DFT results

## SrCaHfZrO6 [F-43m], at 3 GPa
HSE06@PBE results
calculated smallest direct gap: 5.415 eV

## cubic InV₃N₄ [#221]
r2SCAN results
remark: not the ground state; doubtful
bulk modulus: 237 GPa

## cubic Al₂RhLi [#225]
r2SCAN results
density of states within about 0.2 eV of the Fermi level: 0.351 states/eV per atom
mean Fermi velocity: 8.508 10⁵ m/s

## InBN2 [R32]
LDA results
remark: doubtful
density of states within about 0.4 eV of the Fermi level: 0.122 states/eV per atom

## monoclinic Al₃GaO₆ [#8], uniaxially strained by +0.8% along [001]
PBEsol results
volume: 10 Å³/atom

## trigonal ZnMgO₂ [#156], P3m1 site ordering, fraction of unlike pairs = 17%
PBEsol results
calculated band gap: 1.2 eV
measured: ZnMgO2 (alloy, P63mc): band gap 4.5 eV (film)

## CuAu-ordered InGaSb₂ [#115]
r²SCAN0 results
calculated smallest direct gap: 0.847 eV
measured: Ga0.5In0.5Sb (alloy, F-43m): band gap 0.43 eV

## Na3As [P63/mmc], on the lattice of Na3Sb
PBEsol results
shear modulus (Hill average): 6.09 GPa
Young's modulus (Hill average): 15.54 GPa
elastic constant C11: 19.67 GPa
elastic constant C12: 12.82 GPa
elastic constant C13: 1.54 GPa
elastic constant C33: 32.78 GPa

## monoclinic Fe₃Co₂ [#12]
MACE-MPA-0 (machine-learned potential) results
volume: 12 Å³/atom

## tetragonal FeRuSr₂O₆ [#123]
HSEsol results
largest spin moment on one atom: 3.624 μB

## orthorhombic Al₃InP₂As₂ [#25]
PBE results
volume: 23 Å³/atom

## monoclinic InSe [#12], biaxially strained by +2.25% in the (010) plane
LDA results
volume: 25 Å³/atom

## orthorhombic PtWSi [#62]
LAK results
density of states within about 0.4 eV of the Fermi level: 0.491 states/eV per atom

## YScO3 [R-3c], at 6 GPa
r2SCAN results
change in volume: -3.412 %

## cubic BaSnO3 [Pm-3m], +1% uniaxial strain along [111]
PBEsol results
lowest optical phonon at the zone centre (negative if imaginary): 117.2 cm⁻¹

## trigonal W₂SSe₃ [#156]
PBE+D3(BJ) results
formation energy: -0.6 eV/atom

## trigonal Hg₆S₅Se [#156]
LDA results
density: 7.928 g/cm³
mean distance to the nearest neighbour: 2.528 Å
lattice constant a: 4.144 Å
lattice constant c: 20.32 Å
mean distance from the Hg site to its 4 nearest neighbours: 2.539 Å

## orthorhombic SnGe₃O₈ [#65]
PBE results
lattice constant a: 6.419 Å
lattice constant b: 6.513 Å
lattice constant c: 5.999 Å
density: 6.152 g/cm³
mean distance to the nearest neighbour: 1.928 Å
shortest distance from Sn to its first shell of neighbours: 2.046 Å

## tetragonal TiSnBa₂O₆ [#123], lattice parameters set to Pb₂SnTiO₆ values
PBE results
calculated smallest direct gap: 2.114 eV

## Mg3ZnO4 [C2/c]
PBEsol results
calculated band gap: 3.0 eV

## Ti2CO2 [I-4m2], +3% uniaxial strain along [100]
PBEsol results
energy relative to the unstrained cell: 5.811 meV/atom
uniaxial stress, positive in tension: 4.810 GPa

## rhombohedral Cr2S3 [R-3]
CHGNet 0.3.0 (machine-learned potential) results
volume: 18 Å³/atom

## B11 AgTi [#129]
PBE results
volume: 17 Å³/atom
measured: AgTi (P4/mmm): volume 17.17 Å³/atom (diffraction)

## fcc Cu
PBE results
volume: 12 Å³/atom
measured: volume 11.49 Å³/atom (180 K, diffraction)

## rhombohedral VGaC₂ [#160]
MACE-MPA-0 (machine-learned potential) results
remark: without LO-TO splitting
highest zone-center phonon frequency: 627 cm-1

## Zr6TiTe2 [P-62m]
AM05 results
calculated band gap: 0.0 eV

## Si7C4Ge3 [Imm2], +1.5% biaxial strain in the (001) plane
MACE-MPA-0 (machine-learned potential) results
volume: 14 Å³/atom

## tetragonal Al₂NiRu [#123], uniaxially strained by -1% along [100]
WC results
volume: 13 Å³/atom

## rhombohedral MoCr₄N₅ [#166]
PBE results
volume: 9 Å³/atom

## rhombohedral AlGa₃O₆ [#146]
PBE results
lattice constant a: 5.001 Å
lattice constant c: 13.50 Å
density: 5.659 g/cm³
mean distance to the nearest neighbour: 1.927 Å
shortest distance from Al to its first shell of neighbours: 1.899 Å
longest distance from Al to its first shell of neighbours: 1.988 Å

## 1T-CrSe₂
rVV10 results
remark: without LO-TO splitting
highest zone-center phonon frequency: 245 cm-1

## monoclinic IrVS₄ [#14], external pressure of 5 GPa
PBE results
net magnetic moment: 0.3 μB/atom